Pt2LaMgP2 [P-3m1], with the lattice vectors of MgLaNi2P2 | N12 | calculated band-gap energy: 0.00 eV
1T-hafnium disulfide [P-3m1], uniaxially strained by +3% along [1-100] | HSE06+D3(BJ) | calculated band-gap energy: 1.83 eV; vs measured: unstrained HfS2 (CdI2-type layered hexagonal, P-3m1): band gap = 2.01 eV (single crystal, 300 K, optical absorption)
ordered Ta0.25Nb0.75C [Pm-3m] | HSE03 | calculated band-gap energy: 0.00 eV
KAgZn3O4 [Cm], +0.8% biaxial strain in the (010) plane | HLE17 | calculated band-gap energy: 1.30 eV
Ru2DyP2 [I4/mmm] | r2SCAN meta-GGA | calculated band-gap energy: 0.00 eV
TaVP2 [P-3m1], with the lattice vectors of VWP2 | HSE06 hybrid DFT | calculated band-gap energy: 0.00 eV
SnHfGe2O8 [Cmm2] | HSE06 hybrid DFT | calculated band-gap energy: 3.74 eV
Y2C [P63/mmc] | HSE06 hybrid DFT | calculated band-gap energy: 0.00 eV; vs measured: Y2C (R-3m): band gap = 0 eV (metallic, no gap)
Rh5Nb [Cmmm], (001) in-plane biaxial strain of -1.2% | DFT-LDA | calculated band-gap energy: 0.00 eV
CdN6 [C2] | DFT-LDA | calculated band-gap energy: 1.60 eV
Ti2W3 [R-3m] | optB88-vdW | calculated band-gap energy: 0.00 eV
NbCs3Se3Te [R3m] | DD-r2SCANH | calculated band-gap energy: 3.58 eV